Simulation summary

Sr2La2O5 (Cmce) | r2SCAN+U ΔSCF, scaled to measurement | estimated E_abs (Ce³⁺, lowest 4f→5d): 2.56 eV
Gd3Sc5O12 (Ia-3d) | PBEsol ΔSCF, scaled to measurement | estimated E_abs (Ce³⁺, lowest 4f→5d): 2.94 eV
Ga₂Gd₄O₉ (P2₁/c) | PBEsol ΔSCF, scaled to measurement | estimated E_abs (Ce³⁺, lowest 4f→5d): 3.23 eV
MgCa₃Te₄ (R3̄m) | r2SCAN+U ΔSCF, scaled to measurement | estimated E_abs (Ce³⁺, lowest 4f→5d): 2.51 eV
TaBa₃NaO₆ (R3̄c) | r2SCAN+U ΔSCF, scaled to measurement | estimated E_abs (Ce³⁺, lowest 4f→5d): 3.08 eV
Ga₂CaB₂O₇ (Cmcm) | r2SCAN+U ΔSCF, scaled to measurement | estimated E_abs (Ce³⁺, lowest 4f→5d): 4.07 eV
tetragonal WCaO₄ | r2SCAN+U ΔSCF, scaled to measurement | estimated E_abs (Ce³⁺, lowest 4f→5d): 3.49 eV
GdScGe2O7 (C2) | r2SCAN+U ΔSCF, scaled to measurement | estimated E_abs (Ce³⁺, lowest 4f→5d): 3.53 eV
NaYI4 (P2/m) | r2SCAN+U ΔSCF, scaled to measurement | estimated E_abs (Ce³⁺, lowest 4f→5d): 2.85 eV
Lu₂Si₂O₇ (P4₃2₁2) | r2SCAN+U ΔSCF, scaled to measurement | estimated E_abs (Ce³⁺, lowest 4f→5d): 3.54 eV
ZnSrSiS₄ (Ama2) | r2SCAN+U ΔSCF, scaled to measurement | estimated E_abs (Ce³⁺, lowest 4f→5d): 3.12 eV
Sr2MgGe2O7 (P-421m) | PBEsol ΔSCF, scaled to measurement | estimated E_abs (Ce³⁺, lowest 4f→5d): 3.57 eV
SrH₂O (P2₁/m) | r2SCAN+U ΔSCF, scaled to measurement | estimated E_abs (Ce³⁺, lowest 4f→5d): 3.00 eV
KGd(CO3)2 (C2/c) | r2SCAN+U ΔSCF, scaled to measurement | estimated E_abs (Ce³⁺, lowest 4f→5d): 3.49 eV
Ca₂SrO₃ (Immm) | r2SCAN+U ΔSCF, scaled to measurement | estimated E_abs (Ce³⁺, lowest 4f→5d): 2.48 eV
Ba3H5I (P-6m2) | r2SCAN+U ΔSCF, scaled to measurement | estimated E_abs (Ce³⁺, lowest 4f→5d): 2.71 eV
Y3GaO6 (Cmc21) | r2SCAN+U ΔSCF, scaled to measurement | estimated E_abs (Ce³⁺, lowest 4f→5d): 3.01 eV
Sr3Ge2B6O16 (P-1) | r2SCAN+U ΔSCF, scaled to measurement | estimated E_abs (Ce³⁺, lowest 4f→5d): 3.77 eV
CaBa₂TeO₆ (Fm3̄m) | r2SCAN+U ΔSCF, scaled to measurement | estimated E_abs (Ce³⁺, lowest 4f→5d): 3.39 eV
CaC2-type BaO₂ | PBEsol ΔSCF, scaled to measurement | estimated E_abs (Ce³⁺, lowest 4f→5d): 3.35 eV
Y2Si3O3N4 (P-421m) | r2SCAN+U ΔSCF, scaled to measurement | estimated E_abs (Ce³⁺, lowest 4f→5d): 2.81 eV
langasite-type HfGa₅La₃O₁₄ | PBEsol ΔSCF, scaled to measurement | estimated E_abs (Ce³⁺, lowest 4f→5d): 3.57 eV
calcite-type SrCO3 (R-3c) | r2SCAN+U ΔSCF, scaled to measurement (remark: in a strongly distorted host) | estimated E_abs (Ce³⁺, lowest 4f→5d): 4.10 eV
Ba2As2O7 (P-1) | r2SCAN+U ΔSCF, scaled to measurement | estimated E_abs (Ce³⁺, lowest 4f→5d): 3.91 eV